DFT (PBE) predicts that layered perovskite distrontium ruthenate in #139 has a lattice parameter along the a axis of 3.881 Å, a lattice parameter c of 12.88 Å, a crystallographic density Dx of 5.824 g/cm3, an average distance from each atom to its closest neighbor of 2.129 Å and a mean separation ⟨d⟩ between ruthenium and its 6 closest neighbors of 1.992 Å. Measurements on it find a = 3.87, c = 12.74 Å (K2NiF4 type) and a density of 5.911 g/cm³ (K2NiF4 type).
PBE+D3(BJ) gives N_O (site 1 of 3) in SeO2 (selenium(IV) oxide) in #26 (1 out of 16) a lattice parameter along the a axis of 5.137 Å, a lattice parameter b of 4.496 Å, a lattice parameter c of 7.685 Å, a mean nearest-neighbor distance dNN of the dopant site of 1.736 Å and a change in average atomic volume of 0.294 %.
DFT (r2SCAN) gives Ag_Cd in zinc-blende cadmium selenide (1 out of 16) a lattice parameter along the a axis of 6.129 Å, an average distance from the dopant site to its 4 nearest neighbors of 2.621 Å and a change in average atomic volume of -0.664 %.
PBE+D3(BJ) predicts that MoNbSe2Te2 in #187 has a lattice parameter along the a axis of 3.394 Å and a lattice parameter c of 13.40 Å.
DFT (r2SCAN) predicts that W2NbGeSi5 in #8 has a lattice parameter along the a axis of 8.605 Å, a lattice parameter b of 3.243 Å and a lattice parameter c of 9.786 Å.
DFT (PBEsol) predicts that Cd substituting for Ag in CaAgP in P-62m (1 in 9) has a lattice parameter along the a axis of 6.942 Å, a lattice parameter c of 4.182 Å, an average distance from the dopant site to its 12 nearest neighbors of 3.030 Å and a change in average atomic volume of 1.164 %.
DFT (PBEsol) predicts that Ge4SnSiN8 in #160 has a lattice parameter along the a axis of 5.852 Å and a lattice parameter c of 14.45 Å.
DFT (r2SCAN) gives TiZrGe2Si2 in #22 a lattice parameter along the a axis of 5.049 Å, a lattice parameter b of 8.673 Å, a lattice parameter c of 8.872 Å, a crystallographic density Dx of 5.821 g/cm3, an average distance from each atom to its closest neighbor of 2.637 Å and a mean separation ⟨d⟩ between titanium and its 10 closest neighbors of 2.808 Å.
PBE+D3(BJ) gives SnZrS4 in #164 a lattice parameter along the a axis of 3.650 Å and a lattice parameter c of 23.02 Å.
DFT (PBE) gives a (11-20) thin film of Ga2Y (≈13-Å-thick layer) a lattice parameter along the a axis of 4.118 Å, a lattice parameter b of 7.302 Å, an average distance from each atom to its closest neighbor of 2.713 Å and a thickness d from the bottommost to the topmost atom of 11.11 Å.
DFT (PBE) gives Hf6ZrN7 in C2/m a lattice parameter along the a axis of 10.15 Å, a lattice parameter b of 4.545 Å, a lattice parameter c of 7.188 Å and a β (conventional cell) of 98.16 degrees.
DFT (PBE) predicts that Ge_Bi (site 2 of 3) in Bi7Sb in #160 (3.57% Ge doping) has a lattice parameter along the a axis of 9.024 Å, a lattice parameter c of 12.28 Å, an average distance from the dopant site to its 3 nearest neighbors of 2.881 Å and a change in average atomic volume of -0.853 %.
DFT (PBE) gives alpha-tin a lattice parameter along the a axis of 6.655 Å, a crystallographic density Dx of 5.350 g/cm3, an average distance from each atom to its closest neighbor of 2.882 Å and a mean separation ⟨d⟩ between tin and its 4 closest neighbors of 2.882 Å. Experiment gives it a = 6.491 Å (cubic (FCC lattice)) and a density of 5.75 g/cm³ (grey tin, 293 K).
r²SCAN+D3(BJ) predicts that WMoS2Se2 in Pm has a lattice parameter along the a axis of 5.598 Å, a lattice parameter b of 3.234 Å, a lattice parameter c of 12.72 Å and a β (conventional cell) of 90.48 degrees.
DFT (PBE) predicts that Li_Cu in Al4ZnCu in #97 (1 out of 4) has a lattice parameter along the a axis of 6.194 Å, a lattice parameter c of 4.946 Å, an average distance from the dopant site to its 10 nearest neighbors of 2.651 Å and a change in average atomic volume of 0.810 %.
DFT (PBE) gives YSc5N6 in C2/m a lattice parameter along the a axis of 16.84 Å, a lattice parameter b of 3.240 Å, a lattice parameter c of 5.617 Å, a crystallographic density Dx of 4.572 g/cm3, an average distance from each atom to its closest neighbor of 2.256 Å and a β (conventional cell) of 109.5 degrees.
DFT (PBE) gives MnP-type nickel germanide a lattice parameter along the a axis of 5.401 Å, a lattice parameter b of 3.478 Å, a lattice parameter c of 5.849 Å, a crystallographic density Dx of 7.938 g/cm3, an average distance from each atom to its closest neighbor of 2.355 Å and a shortest nearest-neighbor distance of 2.355 Å. Experimentally, it has a = 5.381, b = 3.428, c = 5.811 Å (on the paper's own axes).
PBE+D3(BJ) gives As substituting for Se in Nb2S3Se in P3m1 (1 in 4) a lattice parameter along the a axis of 3.326 Å, a lattice parameter c of 11.52 Å, an average distance from the dopant site to its 3 nearest neighbors of 2.620 Å and a change in average atomic volume of -1.539 %.
DFT (PBEsol) predicts that Fe_Co (site 1 of 4) in CuCo2 in #164 (4.17% Fe doping) has a lattice parameter along the a axis of 2.463 Å, a lattice parameter c of 24.47 Å, an average distance from the dopant site to its 12 nearest neighbors of 2.497 Å and a change in average atomic volume of 0.229 %.
DFT (PBE) gives S_N (next to 6 Sc) in Sc4YN5 in #12 (1 out of 15) a lattice parameter along the a axis of 10.89 Å, a lattice parameter b of 3.280 Å, a lattice parameter c of 8.047 Å, an average distance from the dopant site to its 6 nearest neighbors of 2.466 Å and a change in average atomic volume of 3.027 %.
DFT (PBE) predicts that Pd_Co in Al2NiCo in #225 (1 out of 8) has a lattice parameter along the a axis of 5.788 Å, an average distance from the dopant site to its 8 nearest neighbors of 2.568 Å and a change in average atomic volume of 1.562 %.
DFT (PBE) gives CsCl-type ZnTi a lattice parameter along the a axis of 3.145 Å. Experimentally, it has a = 3.146 Å (B2 (CsCl type)).
DFT (PBE) gives CoGe2 (cobalt digermanide) in #164 a lattice parameter along the a axis of 3.026 Å, a lattice parameter c of 5.612 Å, a crystallographic density Dx of 7.620 g/cm3, an average distance from each atom to its closest neighbor of 2.423 Å and a shortest nearest-neighbor distance of 2.423 Å. In the lab, CoGe2 (face-centered orthorhombic) shows a density of 7.5 g/cm³.
DFT (PBEsol) predicts that Co_Fe in full-Heusler AlFe2Ta in #225 (1 out of 16) has a lattice parameter along the a axis of 5.848 Å, an average distance from the dopant site to its 8 nearest neighbors of 2.539 Å and a change in average atomic volume of 0.087 %.